Computed values

Calculations on Cu2HgGeS2Se2 (C2) with PET-OMat-S+D3(BJ) (machine-learned potential) yield a volume of 21 Å³/atom.
Calculations on NbMoCN (P-6m2) with PET-OMat-S (machine-learned potential) yield a volume of 11 Å³/atom.
Calculations on Ag2InGaF6 (C2/m) with r2SCAN+SOC yield a volume of 14 Å³/atom.
Calculations on KZn2BO3Cl2 (R32) (+0.75% (0001) biaxial strain) with DFT (PBEsol) yield a volume of 21 Å³/atom.
With r2SCAN meta-GGA, we obtain for Nb2TiC3 (Immm) a volume of 11 Å³/atom.
Calculations on Hf2TiCN2 (I4/mmm) with r2SCAN-L yield a volume of 11 Å³/atom.
With MACE-MPA-0 (machine-learned potential), we obtain for InGa2Al3Sb6 (P3m1) (at 1 GPa) a volume of 30 Å³/atom.
With MACE-MPA-0+D3(BJ) (machine-learned potential), we obtain for Zn2GeTe4 (I-42m) (-1.5% uniaxial strain along [100]) a volume of 30 Å³/atom.
With PET-OMat-S (machine-learned potential), we obtain for RbKO (F-43m) a volume of 25 Å³/atom.
With AM05, we obtain for SrCaS2 (R-3m) a volume of 25 Å³/atom.
Experimentally, SnO (P4/nmm) has a volume of 18.13 Å³/atom (296 K, diffraction). Calculations on SnO (P63mc) with r2SCAN+rVV10 yield a volume of 19 Å³/atom.
Calculations on CsBa2O6At (R-3) with HSE06 hybrid DFT yield a volume of 20 Å³/atom.
Experiment gives unstrained CuSbS2 (Pnma) a volume of 20.69 Å³/atom (diffraction). With r2SCAN meta-GGA, we obtain for chalcostibite CuSbS2 (Pnma) (+1.2% uniaxial strain along [100]) a volume of 21 Å³/atom.
With PET-OMat-S+D3(BJ) (machine-learned potential), we obtain for Ag4Au4Se3S (Cm) (remark: doubtful: it relaxed to a cell whose proportions differ from the given one's by over 8%) a volume of 23 Å³/atom.
Calculations on Cu2ZnBr4 (P-42m) with GFN1-xTB (tight binding) yield a volume of 27 Å³/atom.
With r2SCAN+D3(BJ), we obtain for NaBaAgSnS4 (I-4) (external pressure of 2 GPa) a volume of 24 Å³/atom.
With MACE-MPA-0 (machine-learned potential), we obtain for Sc2NiGa3 (P3m1) a volume of 17 Å³/atom.
Calculations on V6N (P-31m) with HSE12s yield a volume of 12 Å³/atom.
With HSE06 hybrid DFT, we obtain for Sn7Ge9 (P3m1) a volume of 28 Å³/atom.
With rVV10, we obtain for CoBiS4 (C2/m) a volume of 21 Å³/atom.
With rev-vdW-DF2, we obtain for YRh2PtB (P4/mmm) a volume of 15 Å³/atom.
With r2SCAN meta-GGA, we obtain for NbV2Al (I4/mmm) a volume of 15 Å³/atom.
Calculations on CdHg5S4Te2 (P3m1) with DFT (PBEsol) yield a volume of 28 Å³/atom.
Calculations on Au2SiTe3 (Cmc2_1) with rVV10 yield a volume of 31 Å³/atom.
With DFT (PBEsol), we obtain for SnSiGe2 (P3m1) a volume of 25 Å³/atom.
In experiments on AgCNS (Pnnm), the volume is 20.16 Å³/atom (diffraction). With DFT-LDA, we obtain for orthorhombic AgCNS (Pnnm) a volume of 18 Å³/atom.
With r2SCAN+SOC, we obtain for Nb2Ta (C2/m) a volume of 18 Å³/atom.
Calculations on Pb3SnS4 (R-3m) (at 4 GPa) with DFT (PBEsol) yield a volume of 24 Å³/atom.
With SevenNet-l3i5 (machine-learned potential), we obtain for SrAgPdSi2 (I-4m2) a volume of 20 Å³/atom.
Measurements on BiNbO4 (P-1) find a volume of 13.55 Å³/atom (diffraction). Calculations on BiNbO4 (P2/c) with HSE06 hybrid DFT yield a volume of 13 Å³/atom.
With DFT-LDA, we obtain for HfAuZn2 (F-43m) a volume of 16 Å³/atom.
In the lab, CaF2 (Fm-3m) shows a volume of 13.59 Å³/atom (298 K, diffraction). Calculations on CaF2 (P-62m) with DFT (PBEsol) yield a volume of 12 Å³/atom.